Calculated properties

Compound & Symmetry & Case & measured & Theory & Average volume per atom [Å³/atom] \\
\hline
hcp Zr & - & -0.5% uniaxial strain along [0001] & unstrained Zr (P63/mmc): volume = 23.28 Å³/atom (diffraction) & EAM (force field) & 23.4 \\
BaSrPb$_6$ & No. 225 & - & - & PET-MAD-S 1.6 (machine-learned potential) & 32.8 \\
SnCdTe$_2$ & No. 166 & - & - & LDA & 28.4 \\
Ca$_2$Mg$_4$AsBi$_3$ & No. 156 & - & - & PBEsol & 27.8 \\
CaSrTi2O6 & P4/mmm & - & - & MACE-MPA-0 (machine-learned potential) & 12.0 \\
Pb$_2$SeCTe$_5$ & No. 156 & - & - & optB88-vdW & 31.0 \\
LiBiTeO$_6$ & No. 74 & - & - & r2SCAN+rVV10 & 15.3 \\
CaCuP & No. 194 & -0.75% biaxial strain in the (0001) plane & - & PBEsol & 17.7 \\
W$_3$MoS$_8$ & No. 187 & - & - & PBE+D3(BJ) & 17.4 \\
defect chalcopyrite CdGa$_2$S$_4$ & - & - & volume = 22.37 Å³/atom (diffraction) & PBE+D3 & 22.7 \\
ScGaMgO$_4$ & No. 160 & - & - & SevenNet-l3i5+D3(BJ) (machine-learned potential) & 11.4 \\
Cd2STe & Cm & +3% biaxial strain in the (010) plane & - & r2SCAN & 31.0 \\